Computed values

Within r2SCAN, Ta4NiCo (I422) (+0.5% uniaxial deformation along [001]) is found to have a lowest zone-centre optic mode frequency (negative when imaginary) of 65.87 cm^-1.
Within r2SCAN, CdSiF6 (R-3) (+2% biaxial strain parallel to (10-10), zero out-of-plane strain) is found to have a lowest zone-centre optic mode frequency (negative when imaginary) of 109.9 cm^-1.
Ba2TiMnO6 (Fm-3m) was studied in HISS (remark: not the ground state), where its lowest zone-centre optic mode frequency (negative when imaginary) equals -190.1 cm^-1.
Within Stillinger-Weber (force field), Zn5S3SeTe (Imm2) is found to have a lowest zone-centre optic mode frequency (negative when imaginary) of 54.08 cm^-1.
InGa5Te3Se3 (Cm) (+1% uniaxial deformation along [010]) was studied in PET-OMAD-S+D3(BJ) (machine-learned potential), where its lowest zone-centre optic mode frequency (negative when imaginary) equals 37.05 cm^-1.
Within r2SCAN, TiNiGe (Pnma) (under biaxial strain of +1.5% in the (001) plane) is found to have a lowest zone-centre optic mode frequency (negative when imaginary) of 105.2 cm^-1.
Within r2SCAN, ordered Ti2Ga0.5In0.5 (P-6m2) is found to have a lowest zone-centre optic mode frequency (negative when imaginary) of 75.26 cm^-1.
Ag2Sc2S3Se (C2) (+2% biaxial strain in the (001) plane, other dimensions held) was studied in r2SCAN, where its lowest zone-centre optic mode frequency (negative when imaginary) equals 34.22 cm^-1, its orientationally averaged electronic relative permittivity ε_r,∞ equals 5.877 and its directionally averaged long-wavelength refractive index equals 2.424.
silver hexafluoroantimonate (AgSbF6) (R-3) (at 6 GPa) was studied in PBEsol, where its lowest zone-centre optic mode frequency (negative when imaginary) equals 78.77 cm^-1, its orientationally averaged electronic relative permittivity ε_r,∞ equals 2.820 and its directionally averaged long-wavelength refractive index equals 1.679.
gray selenium was studied in rev-vdW-DF2, where its lowest zone-centre optic mode frequency (negative when imaginary) equals 122.1 cm^-1, its isotropic average of the lattice thermal conductivity tensor at 300 K equals 2.649 W/(m·K), its lattice contribution to the thermal conductivity normal to the c axis at 300 K equals 1.539 W/(m·K), its lattice thermal conductivity κ_L along c at 300 K equals 4.870 W/(m·K) and its directionally averaged lattice thermal conductivity at 300 K without isotope scattering equals 2.702 W/(m·K). Measurements on it find a thermal conductivity of 0.02 W/(cm K) (hexagonal, 300 K), a thermal conductivity of 1.31 W/(m K) (gray, in the basal plane, 300 K) and a thermal conductivity of 4.52 W/(m K) (along c, 300 K, recommended value from a compilation of measurements).
Within HSE06, Ag2CdSiSe3Te (Cm) (under biaxial strain of +1.5% in the (100) plane) is found to have a lowest zone-centre optic mode frequency (negative when imaginary) of 32.12 cm^-1.
Zr2ZnAl (P4/mmm) was studied in MACE-MPA-0 (machine-learned potential), where its lowest zone-centre optic mode frequency (negative when imaginary) equals 113.2 cm^-1.
Within r2SCAN+D3(BJ), CuC2NH2Br (P-1) is found to have a lowest zone-centre optic mode frequency (negative when imaginary) of 45.95 cm^-1.
CdHg3STe3 (Amm2) was studied in GAM, where its lowest zone-centre optic mode frequency (negative when imaginary) equals 16.13 cm^-1.
MoFeCoPb (F-43m) (lattice fixed to that of CrFeCoPb) was studied in HSE06 (remark: doubtful), where its lowest zone-centre optic mode frequency (negative when imaginary) equals -239.4 cm^-1.
Ag2PbCdCl6 (R3) was studied in MACE-MPA-0 (machine-learned potential), where its lowest zone-centre optic mode frequency (negative when imaginary) equals 30.70 cm^-1.